Simulation summary

r²SCAN+D3(BJ) run on C4H9P7 in P21/m (remark: doubtful: the result may have an error that comes from the set-up or the analysis) finished: average first-shell bond length around the P site = 2.080 Å
MN12-SX run on tetragonal Cs2AgCuBr6 in I4/mmm, +3% biaxial strain in the (001) plane, other dimensions held finished: calculated E_gap = 0.67 eV
HSE12 run on trigonal Pb2Mg2SSe3 in P3m1, on the lattice of Pb2Cd2SSe3 finished: calculated minimum direct band gap = 2.545 eV
MS-PBEl run on CoTi2S4 in C2/m, at 2 GPa finished: density of states N(E) averaged over approximately EF ± 0.2 eV = 0.573 states/eV per atom
r2SCAN run on orthorhombic MnFePd2Ni4 in Pmm2 finished: cell length a = 3.647 Å, b-axis length = 3.675 Å, c = 7.333 Å, theoretical density = 9.434 g/cm³, avg. NN distance rNN = 2.543 Å
PBEsol run on trigonal AcFeO6Br in P312, on the lattice of AcFeO6I (remark: doubtful) finished: density of states N(E) averaged over approximately EF ± 0.2 eV = 0.477 states/eV per atom, spin polarization near EF = -99.86 %, max. atomic spin moment ms = 1.625 μ_B
r²SCAN-L run on trigonal Pb2I3Br in P-3m1 finished: enthalpy of formation = -0.75 eV/atom
HSE06 run on Sc2MnNiO6 in P21/c finished: max. atomic spin moment ms = 3.016 μ_B
MACE-MPA-0 (machine-learned potential) run on tetragonal PbHg4S3Te2 in I4/mmm finished: lowest Γ-point phonon frequency excluding acoustic modes (imaginary reported as negative) = -60.88 cm-1
r2SCAN run on monoclinic Ge5Si7C4 in Pm, at 5 GPa finished: cell length a = 7.016 Å, b-axis length = 3.457 Å, c = 10.47 Å, theoretical density = 4.215 g/cm³, avg. NN distance rNN = 2.053 Å, smallest first-neighbour distance of silicon = 1.881 Å
PET-OMat-S (machine-learned potential) run on Pt5Ru2Al7 in Cmmm (remark: without LO-TO splitting) finished: highest-frequency Γ mode without LO–TO splitting = 320 cm-1
SevenNet-0 (machine-learned potential) run on tetragonal CsKSe in P4/nmm (remark: without LO-TO splitting) finished: highest-frequency Γ mode without LO–TO splitting = 128 cm-1
r²SCAN+rVV10 run on Ti8FeCo3In4 in P1, at 12 GPa finished: atomic volume = 15.1 Å^3/atom
r²SCAN+D3(BJ) run on LaFCl2 in P63/mmc, -0.8% biaxial strain in the (0001) plane finished: strain energy Es = 1.748 meV atom⁻¹, ⟨σ∥⟩ (tension positive) = -1.333 GPa
PBEsol run on orthorhombic HgMg2Te3 in Imm2 finished: polycrystalline transverse sound velocity = 1.537 km s⁻¹, Debye characteristic temperature from elastic data = 159.3 K
r2SCAN run on rock-salt GaN in Fm-3m finished: atomic volume = 9.4 Å^3/atom [experiment: GaN (P63mc): volume = 11.52 Å³/atom (diffraction)]